* Fe2TiGa (Fm-3m): revTPSS average volume per atom 11.9 Å^3/atom [lab value: volume 12.54 Å³/atom (diffraction)]
* sodium cyanamide (No. 12): DFT (r2SCAN) net magnetization 0.00 μ_B/atom
* intermetallic Ti2TaCo (No. 225): G0W0@r²SCAN excited-electron lifetime at 2 eV from one-shot GW 4.6 fs, λ_IMFP of electrons at an energy of 2 eV (G0W0) 1.0 nm, λ_IMFP of electrons at an energy of 5 eV (G0W0) 0.4 nm, hot-hole lifetime at 2 eV (G0W0) 3.3 fs, G0W0 hole inelastic mean free path at 2 eV 0.8 nm
* CuCd2GaTe4 (copper cadmium gallium telluride) (No. 121): hybrid DFT (HSE06) HSE06 BTE lattice thermal conductivity κ_L in the best-conducting direction at room temperature 4.27 W/mK
* famatinite-type Cu3AsSe4: DFT (r2SCAN) bulk modulus B 69 GPa
* Ba2PdGe3 (barium palladium germanide) (No. 69): DFT (r2SCAN) γ_min for Γ-point modes with ω > 50 cm⁻¹ -1.63, Grüneisen parameter γ of the highest Γ-point mode 2.06, pressure derivative of the highest zone-centre vibrational frequency 8.46 cm⁻¹ per GPa, maximum zone-center phonon frequency without the nonanalytic correction 218 1/cm, pressure coefficient of the highest-frequency Raman mode 7.57 cm⁻¹ per GPa, hydrostatic bulk modulus 53 GPa
* RbNbS5 (rubidium niobium sulfide) (No. 14): r²SCANh optical dielectric constant 5.14, lowest optical phonon frequency at Γ 19 1/cm, frequency of the highest optical mode at the Γ point (LO–TO splitting included) 541 1/cm
* zinc azide (No. 14): HSE06+D3 computed bandgap 5.00 eV
* ilmenite-type manganese metastannate (No. 148), temperature: 300: Boltzmann equation in the hybrid HSE06 phonon ⟨Γ/ω⟩ at room temperature (HSE06, BTE) 2.10 %, relative coherence contribution to the lattice thermal conductivity at room temperature (BTE, HSE06) 4.00 %
* Mg2PN3 (Cmc21), temperature: 300: Boltzmann equation in PET-MAD, on a structure that the potential relaxed and DFT didn't direction-averaged lattice thermal conductivity at room temperature from the phonon BTE with a machine-learning interatomic potential 24.27 W/mK, largest eigenvalue of the κ_l tensor at room temperature (MLIP + BTE) 30.01 W/mK, lattice contribution to the thermal conductivity at room temperature, minimized over direction (Boltzmann equation, ML interatomic potential) 18.61 W/mK, ratio of κ_L along the most conductive direction to that along the least conductive at room temperature (Boltzmann transport, ML interatomic potential) 1.61, orientation-averaged phonon thermal conductivity at room temperature excluding phonon-isotope scattering (BTE with MLIP force constants) 24.88 W/mK, average phonon linewidth-to-frequency ratio at room temperature from the Boltzmann transport equation with a machine-learned interatomic potential 0.98 %
* SmAgAs2 (samarium silver arsenide) (No. 62), (211) face: DFT (r2SCAN) surface energy γ 0.98 J/m2
* SrRh2P2 (I4/mmm): DFT (r2SCAN) formation energy from the elements -1.05 eV per atom